Calculated properties

ScBiAl2O6 (#146), +0.8% uniaxial strain along [0001] | mBJ | electron effective mass: 0.77 m_e
ilmenite-type MgSnO3 (#148), at 5 GPa | r²SCAN | enthalpy with the R32 phase taken as zero: -11.81 meV/atom
alpha-quartz SiO2, +1.2% biaxial strain in the (0001) plane | r²SCAN+D4 | calculated minimum direct energy gap: 6.873 eV [expt.: unstrained SiO2 (P42/mnm): optical gap = 8.75 eV (single crystal, 290 K, optical absorption threshold)]
monoclinic WO3 (#14), -1.2% biaxial strain in the (100) plane | GGA-PBEsol (remark: doubtful: the result may have an error that comes from the set-up or the analysis) | maximum first-shell bond length around oxygen: 2.062 Å
InAlN2 (#156) | GGA-PBEsol | formation energy per atom: -0.66 eV per atom
AlB4N3Sb2 (#8) | rev-vdW-DF2 | cell volume per atom: 14.7 Å3/atom
hexagonal BN, +3% biaxial strain in the (0001) plane | rev-vdW-DF2 | cell volume per atom: 9.6 Å3/atom [expt.: unstrained BN (P63/mmc): volume = 9.04 Å³/atom (diffraction)]
kesterite Cu2ZnSnSe4 (#82), -1.5% uniaxial strain along [001] | PBE+D3(BJ) | calculated bandgap: 0.00 eV [expt.: unstrained Cu2ZnSnSe4 (I-4): band gap = 1.0 eV (direct)]
HfZr2TiO8 (#10), -1% biaxial strain in the (001) plane | GGA-PBEsol | cell volume per atom: 12.0 Å3/atom
NbW3Si8 (Cmmm) | MACE-MPA-0 (machine-learned potential) | formation energy per atom: -0.40 eV per atom
WMoP3As (#8) | BLYP | cell volume per atom: 16.5 Å3/atom
CuGaO2 (P3m1) | GGA-PBE | formation energy per atom: -1.04 eV per atom
FeB (I41/amd) | GGA-PBE | net magnetization: 0.69 Bohr magnetons per atom [expt.: FeB (Pnma): saturation moment per atom = 0.549 μB (powder, magnetometry)]
InPbSe2 (#123) | MACE-MPA-0 (machine-learned potential) | bulk modulus B: 46 GPa
Ga3AlO6 (#8), +4.5% shear strain between [100] and [010] | GGA-PBEsol | electron effective mass: 0.26 m_e
ZrTe2 (P63/mmc) | rVV10 | mass density: 5.993 g/cm3 | average nearest-neighbor distance: 2.956 Å | unit-cell parameter a: 3.967 Å | lattice constant c: 14.08 Å | minimum distance from Zr to any other atom: 2.956 Å [expt.: ZrTe2 (P-3m1): density = 6.38 g/cm³]